[DFT (LDA)] TiO2 (P6222) (remark: without LO-TO splitting): top zone-centre optical mode = 1010 cm^-1 [experiment: TiO2 (rutile, P42/mnm): highest zone-centre phonon = 826 cm⁻¹ (single crystal, B2g mode)]
[SevenNet-l3i5 (machine-learned potential)] Gd2NClI2 (P-4m2) (remark: without LO-TO splitting): top zone-centre optical mode = 276 cm^-1
[revPBE] zinc-blende GaAs (F-43m), -1.5% biaxial strain in the (001) plane (remark: without LO-TO splitting): top zone-centre optical mode = 258 cm^-1 [experiment: unstrained GaAs (F-43m): highest zone-centre phonon = 269 cm⁻¹ (far-infrared ellipsometry)]
[PET-OMAD-S+D3(BJ) (machine-learned potential)] SiO2 (Fd-3m), +2.4% uniaxial strain along [111], other dimensions held (remark: without LO-TO splitting): top zone-centre optical mode = 1152 cm^-1 [experiment: unstrained SiO2 (rutile (stishovite), P42/mnm): highest zone-centre phonon = 967 cm⁻¹ (Raman scattering)]
[DFT (r2SCAN)] c-boron nitride, -2.4% [110] uniaxial strain (remark: without LO-TO splitting): top zone-centre optical mode = 1104 cm^-1 [experiment: unstrained BN (zinc blende, F-43m): highest zone-centre phonon = 1055 cm⁻¹ (UV Raman)]
[MACE-MPA-0+D3(BJ) (machine-learned potential)] 2H-SnS2 (P-3m1), +1% biaxial strain in the (0001) plane, other dimensions held (remark: without LO-TO splitting): top zone-centre optical mode = 313 cm^-1 [experiment: unstrained SnS2 (P-3m1): highest zone-centre phonon = 339 cm⁻¹ (single crystal, room-temperature far-infrared reflectivity)]
[PBE+D3(BJ)] LiBaBi (P-62m, no. 189) (remark: without LO-TO splitting): top zone-centre optical mode = 258 cm^-1
[PET-OMat-S+D3(BJ) (machine-learned potential)] Al3P2As (Imm2, no. 44) (remark: without LO-TO splitting): top zone-centre optical mode = 441 cm^-1
[PET-OMat-S (machine-learned potential)] Th2BiN2 (I4/mmm), at 2 GPa (remark: without LO-TO splitting): top zone-centre optical mode = 548 cm^-1
[DFT-PBEsol] MoIrSi (F-43m, no. 216) (remark: without LO-TO splitting): top zone-centre optical mode = 296 cm^-1
[DFT-PBEsol] Li2MgSn (Fm-3m, no. 225) (remark: without LO-TO splitting): top zone-centre optical mode = 350 cm^-1
[DFT-PBE] HfSTe, two-dimensional (2D) nanosheet, both in-plane lattice constants changed by +0.5% (remark: without LO-TO splitting): top zone-centre optical mode = 279 cm^-1
[DFT-PBE] ZrBrCl (P4/nmm, no. 129) (remark: without LO-TO splitting): top zone-centre optical mode = 230 cm^-1
[DFT (LDA)] SiGe (I-4m2, no. 119) (remark: without LO-TO splitting): top zone-centre optical mode = 252 cm^-1 [experiment: Si0.5Ge0.5 (diamond-type random alloy, Fd-3m): highest zone-centre phonon = 490 cm⁻¹ (film, 300 K, Raman scattering)]
[DFT (LDA)] lithium fluoride (Fm-3m, no. 225) (remark: without LO-TO splitting): top zone-centre optical mode = 345 cm^-1 [experiment: highest zone-centre phonon = 305.2 cm⁻¹]
[DFT-PBE] indium monoselenide, two-dimensional (2D) nanosheet (remark: without LO-TO splitting): top zone-centre optical mode = 219 cm^-1
[PET-OMat-S (machine-learned potential)] GeSi7 (P-43m, no. 215), biaxially strained by -2.25% in the (001) plane, cell otherwise fixed (remark: without LO-TO splitting): top zone-centre optical mode = 519 cm^-1
[WC] Y2RhZn (P4/mmm) (remark: without LO-TO splitting): top zone-centre optical mode = 189 cm^-1
[EAM (force field)] Ti2AgCu3 (P3m1, no. 156) (remark: without LO-TO splitting): top zone-centre optical mode = 272 cm^-1
[MACE-MPA-0 (machine-learned potential)] Cu3Zn2O5 (R-3m, no. 166) (remark: without LO-TO splitting): top zone-centre optical mode = 425 cm^-1
[DFT (r2SCAN)] monoclinic sodium hydroxide, biaxially strained by +2% in the (001) plane, cell otherwise fixed (remark: without LO-TO splitting): top zone-centre optical mode = 3803 cm^-1
[DFT-PBE] CaBaHf2O6 (P4/mmm) (remark: without LO-TO splitting): top zone-centre optical mode = 788 cm^-1
[PET-OMat-S (machine-learned potential)] Li2Al4PtNi (R-3m, no. 166) (remark: without LO-TO splitting): top zone-centre optical mode = 449 cm^-1
[DFT-PBE] Al2AsSb (R3m, no. 160), +0.75% equibiaxial strain in (0001) (remark: without LO-TO splitting): top zone-centre optical mode = 343 cm^-1